Simulation summary

HSE06 gives triclinic MoCa2N3 in #2 a volume per atom of 15 A^3/atom.

HSE06 gives rhombohedral MoLuN3 in #161 a volume per atom of 12 A^3/atom.

PET-OMat-S (machine-learned potential) predicts that Cu3Sc3SiSe8 in P-4 has a volume per atom of 25 A^3/atom.

PBEsol gives tetragonal Au3Ni4 in #139 a volume per atom of 13 A^3/atom.

PBEsol gives Nb4BC in Fdd2 a volume per atom of 14 A^3/atom.

HSE06 gives triclinic SrSbVO5 in #2 a volume per atom of 16 A^3/atom.

MACE-MPA-0 (machine-learned potential) gives cubic barium hexaboride (BaB6) in #221 a volume per atom of 11 A^3/atom. In the lab, BaB6 (Pm-3m) shows a volume of 11.11 Å³/atom (diffraction).

HSE06 gives YAgSSe in P21 a volume per atom of 23 A^3/atom.

r2SCAN gives trigonal Sn2Ge3C in #156 a volume per atom of 22 A^3/atom.

r2SCAN predicts that trigonal GaAl2Fe9 in #164 has a volume per atom of 12 A^3/atom.

PBEsol gives orthorhombic AlRu4Ti2Hf in #47 a volume per atom of 15 A^3/atom.

PET-OMAD-S+D3(BJ) (machine-learned potential) gives orthorhombic TaRb3Se3Te in #36 a volume per atom of 34 A^3/atom.

PET-OMAD-S (machine-learned potential) gives rhombohedral Cu6Pt in #148 a volume per atom of 12 A^3/atom.

r2SCAN gives tetragonal ordered Cd0.5Hg0.5S in #122 a volume per atom of 26 A^3/atom.

r2SCAN gives hexagonal InMo4GeC2 in #187 a volume per atom of 14 A^3/atom.

PBEsol predicts that Sc3Rh2Cu in P2/m has a volume per atom of 16 A^3/atom.

PBEsol gives Hf2TiCrC4 in C2/m a volume per atom of 11 A^3/atom.

PET-OMat-S (machine-learned potential) gives monoclinic AuBa2N2 in #15 a volume per atom of 26 A^3/atom.

PBEsol predicts that tetragonal In3AuPd4 in #123 has a volume per atom of 17 A^3/atom.

r2SCAN+SOC predicts that monoclinic SnLa in #11 has a volume per atom of 32 A^3/atom.

rVV10 predicts that monoclinic Nb2CuSe6 in #12 has a volume per atom of 23 A^3/atom.

PBEsol predicts that Co2NiPt2 in Amm2 (remark: doubtful: it relaxed to a cell whose proportions differ from the given one's by over 8%) has a volume per atom of 12 A^3/atom.

PBEsol predicts that orthorhombic ordered PbSnSe0.5Te1.5 in #65 has a volume per atom of 31 A^3/atom.

optB88-vdW gives W4S6TeSe in Pm a volume per atom of 20 A^3/atom.